We ran DFT (PBE) on Ag5InSnSb [No. 25] (+1.5% biaxial strain in the (001) plane) and found that its mean density of states in a window of roughly ±0.2 eV centred on E_F is 0.289 states/eV per atom.

We ran DFT (PBE) on WNbS2Se2 [No. 156] and found that its mean density of states in a window of roughly ±0.2 eV centred on E_F is 0.463 states/eV per atom.

When FeNiB2 [Amm2] (+1% uniaxial strain along [010]) is calculated with AM05, the mean density of states in a window of roughly ±0.2 eV centred on E_F is 0.488 states/eV per atom, the mean Fermi velocity ⟨v_F⟩ is 2.804 10⁵ m/s, the spin polarization near the Fermi level is 1.46 % and the maximum site-projected spin moment is 0.900 μ_B.

When bcc Fe [Im-3m] is calculated with r2SCAN meta-GGA, the mean density of states in a window of roughly ±0.2 eV centred on E_F is 0.751 states/eV per atom, the mean Fermi velocity ⟨v_F⟩ is 4.438 10⁵ m/s, the spin polarization near the Fermi level is -67.41 %, the polycrystalline shear modulus in the Voigt-Reuss-Hill approximation is 66.35 GPa, the aggregate Young's modulus Y (VRH) is 177.4 GPa and the C11 is 230.0 GPa. In experiments on Fe (Im-3m), the shear modulus is 81.6 GPa (293 K, soft), the Young's modulus is 206 GPa (commercially pure) and the C11 is 233 GPa (α, single crystal).

When Hf2Nb2CN3 [No. 6] (-0.75% biaxial strain in the (001) plane) is calculated with SCAN, the mean density of states in a window of roughly ±0.2 eV centred on E_F is 0.248 states/eV per atom.

When LiPt6Mg [No. 123] is calculated with DFT (PBEsol), the mean density of states in a window of roughly ±0.2 eV centred on E_F is 0.727 states/eV per atom.

We ran DFT (PBE) on Cd2ZnSe3 [No. 139] (remark: doubtful) and found that its mean density of states in a window of roughly ±0.2 eV centred on E_F is 0.213 states/eV per atom.

When h-GaTe is calculated with DFT-LDA, the mean density of states in a window of roughly ±0.2 eV centred on E_F is 0.018 states/eV per atom.

We ran DFT (PBE) on rocksalt HfN [No. 225] and found that its mean density of states in a window of roughly ±0.2 eV centred on E_F is 0.316 states/eV per atom, its mean Fermi velocity ⟨v_F⟩ is 10.57 10⁵ m/s, its polycrystalline shear modulus in the Voigt-Reuss-Hill approximation is 155.5 GPa, its aggregate Young's modulus Y (VRH) is 391.8 GPa, its C11 is 592.8 GPa and its C12 is 111.4 GPa. Experimentally, it has a shear modulus of 174 GPa (rock salt), a Young's modulus of 498 GPa (rock salt, orientation average from single-crystal elastic constants), a C11 of 679 GPa (295 K, neutron scattering) and a C12 of 119 GPa (rock salt).

We ran r2SCAN meta-GGA on rock-salt TiN [Fm-3m] and found that its mean density of states in a window of roughly ±0.2 eV centred on E_F is 0.409 states/eV per atom, its mean Fermi velocity ⟨v_F⟩ is 7.304 10⁵ m/s, its polycrystalline shear modulus in the Voigt-Reuss-Hill approximation is 200.3 GPa, its aggregate Young's modulus Y (VRH) is 490.5 GPa, its C11 is 614.9 GPa and its C12 is 137.4 GPa. Measurements on it find a shear modulus of 176.2 GPa, a Young's modulus of 440 GPa, a C11 of 625 GPa (cubic) and a C12 of 165 GPa (cubic).

When TaVN2 [P-6m2] (on the lattice of TaNbN2) is calculated with revTPSS (remark: doubtful), the mean density of states in a window of roughly ±0.2 eV centred on E_F is 0.078 states/eV per atom.

We ran r2SCAN meta-GGA on Co2Ni2GeSi3 [No. 6] (+2.4% biaxial strain in the (001) plane) and found that its mean density of states in a window of roughly ±0.2 eV centred on E_F is 0.347 states/eV per atom.

We ran optB86b-vdW on CeNi4Si [No. 65] (remark: doubtful) and found that its mean density of states in a window of roughly ±0.2 eV centred on E_F is 1.055 states/eV per atom.

We ran BLYP on a sheet of TaPbPCl and found that its mean density of states in a window of roughly ±0.2 eV centred on E_F is 0.326 states/eV per atom.

We ran DFT (PBEsol) on SrCaW2S6 [No. 123] (remark: doubtful) and found that its mean density of states in a window of roughly ±0.2 eV centred on E_F is 0.317 states/eV per atom.

We ran r²SCAN+rVV10 on V2S5 [No. 10] (at 3 GPa) and found that its mean density of states in a window of roughly ±0.2 eV centred on E_F is 0.623 states/eV per atom.

When AgAl2Au [No. 65] is calculated with DFT (PBE), the mean density of states in a window of roughly ±0.2 eV centred on E_F is 0.304 states/eV per atom and the mean Fermi velocity ⟨v_F⟩ is 8.622 10⁵ m/s.

We ran LAK on A15 Ti3Ir and found that its mean density of states in a window of roughly ±0.2 eV centred on E_F is 1.186 states/eV per atom.

When Ba2ZrRuO6 [No. 123] is calculated with DFT (PBE), the mean density of states in a window of roughly ±0.2 eV centred on E_F is 0.272 states/eV per atom.

We ran r²SCAN+rVV10 on In2GaNSb2 [No. 44] and found that its mean density of states in a window of roughly ±0.2 eV centred on E_F is 0.390 states/eV per atom.

We ran LDA (VWN) on GdCo3B2 [P6/mmm] (+3% uniaxial strain along [0001]) and found that its mean density of states in a window of roughly ±0.2 eV centred on E_F is 0.610 states/eV per atom, its spin polarization near the Fermi level is 1.81 % and its maximum site-projected spin moment is 6.908 μ_B.

When a sheet of PbHfNP is calculated with r2SCAN meta-GGA, the mean density of states in a window of roughly ±0.2 eV centred on E_F is 0.270 states/eV per atom.

We ran rVV10 on Ge2SbGaTe5 [No. 156] and found that its mean density of states in a window of roughly ±0.2 eV centred on E_F is 0.350 states/eV per atom.

We ran DFT (PBEsol) on a sheet of TiCl3 and found that its mean density of states in a window of roughly ±0.2 eV centred on E_F is 0.640 states/eV per atom, its spin polarization near the Fermi level is 99.81 % and its maximum site-projected spin moment is 0.724 μ_B.

When RuPt [No. 187] is calculated with DFT (PBEsol), the mean density of states in a window of roughly ±0.2 eV centred on E_F is 1.360 states/eV per atom and the mean Fermi velocity ⟨v_F⟩ is 3.642 10⁵ m/s.

When MoSiC2 [No. 115] is calculated with TPSS, the mean density of states in a window of roughly ±0.2 eV centred on E_F is 0.669 states/eV per atom and the mean Fermi velocity ⟨v_F⟩ is 3.907 10⁵ m/s.

We ran AM05 on L12 AuAg3 [No. 221] (remark: doubtful) and found that its mean density of states in a window of roughly ±0.2 eV centred on E_F is 0.261 states/eV per atom.

We ran r2SCAN meta-GGA on TaZr2W4Al [P4/mmm] and found that its mean density of states in a window of roughly ±0.2 eV centred on E_F is 0.950 states/eV per atom.

We ran DFT (PBEsol) on TaVW2 [Pmmm] and found that its mean density of states in a window of roughly ±0.2 eV centred on E_F is 0.882 states/eV per atom, its mean Fermi velocity ⟨v_F⟩ is 5.085 10⁵ m/s, its polycrystalline shear modulus in the Voigt-Reuss-Hill approximation is 83.63 GPa, its aggregate Young's modulus Y (VRH) is 227.2 GPa, its Poisson's ratio ν_H in the Hill approximation is 0.359 and its polycrystalline P-wave velocity is 4.860 km/s.

When CaCu5-type YCo5 is calculated with vdW-DF-C09, the mean density of states in a window of roughly ±0.2 eV centred on E_F is 1.652 states/eV per atom, the spin polarization near the Fermi level is -69.33 % and the maximum site-projected spin moment is 1.373 μ_B. When it is measured, the ordered moment is 1.77 μB (for Co, the larger of two sites' moments, by polarised neutron diffraction).

We ran DFT (PBEsol) on NaSi [No. 221] and found that its mean density of states in a window of roughly ±0.2 eV centred on E_F is 0.402 states/eV per atom, its mean Fermi velocity ⟨v_F⟩ is 11.29 10⁵ m/s and its ΔE (vs. C2/c phase) is 465.9 meV atom⁻¹.

When Ga4As3N [No. 215] is calculated with DFT (PBE) (remark: doubtful), the mean density of states in a window of roughly ±0.2 eV centred on E_F is 0.092 states/eV per atom.